Simulation summary

compound; space group; case; functional; cell volume per atom [Å³/atom]; experiment
Si1 Sn2; No. 74; -0.5% [010] uniaxial strain; GFN1-xTB (tight binding); 29.2; -
Hg1 La3 N1; No. 221; under 1 GPa pressure; PBE; 26.4; -
rock salt PbTe; -; biaxial ε∥ = +0.5%, (001) plane; PBEsol; 33.8; unstrained PbTe (Fm-3m): volume 33.60 Å³/atom (diffraction)
B3 N4 Sc1; No. 187; -; rev-vdW-DF2; 10.8; -
Gd1 La1 Pd4; No. 216; -; PBEsol; 18.8; -
InAl5P2As4; Pmm2; -1.2% biaxial strain in the (010) plane; GFN1-xTB (tight binding); 21.9; -
Al5 Nb1 Ti2; No. 25; -; PET-OMat-S (machine-learned potential); 16.1; -
RuCoNi; Cm; -1.2% biaxial strain in the (100) plane; SevenNet-0 (machine-learned potential); 11.9; -
B2 ScCd; No. 221; -; PBE; 22.1; -
C4 Hf1 Nb2 V1; No. 160; biaxial ε∥ = -1%, (0001) plane; MACE-MPA-0 (machine-learned potential); 10.9; -
Cu3 O2 Se1; No. 187; -; PBEsol; 13.4; -
Ca2 O6 Sc1 V1; No. 87; -; CHGNet 0.3.0+D3(BJ) (machine-learned potential); 11.6; -
TiTaW2; P-3m1; +1% uniaxial strain along [11-20]; EAM (force field); 16.8; -
B4 Co2 Ni1 Pt1; No. 6; biaxial ε∥ = -1.5%, (100) plane; r2SCAN; 8.4; -
N1 W1; No. 186; -; rev-vdW-DF2; 11.7; N1 W1 (P-6m2): volume 10.23 Å³/atom (diffraction)
In1 Li1 S1; No. 123; -; MACE-MPA-0 (machine-learned potential); 22.6; -
Mo1 N2 Ru1; No. 194; -; r2SCAN; 9.9; -
In1 N3 Sc1 Y1; No. 156; biaxial ε∥ = +0.8%, (10-10) plane; PET-OMat-S (machine-learned potential); 13.2; -
Ge1 N4 Si2; No. 160; -2.4% [1-100] uniaxial strain; GFN1-xTB (tight binding); 9.3; -
β-Si3N4; -; biaxial ε∥ = +2.4%, (0001) plane; GFN1-xTB (tight binding); 11.7; unstrained Si3N4 (P63/m): volume 10.39 Å³/atom (200 K, diffraction)
ordered Na0.5Li0.5TaO3; No. 155; -; PBEsol; 11.3; -
Ge1 Mg1 O4 Zn2; No. 6; -; MACE-MPA-0 (machine-learned potential); 13.7; -
Bi1 O6 Sr2 Ta1; No. 38; -; SevenNet-0 (machine-learned potential); 17.5; -
C2 Si1 Zr1; No. 186; -; PBE; 13.5; -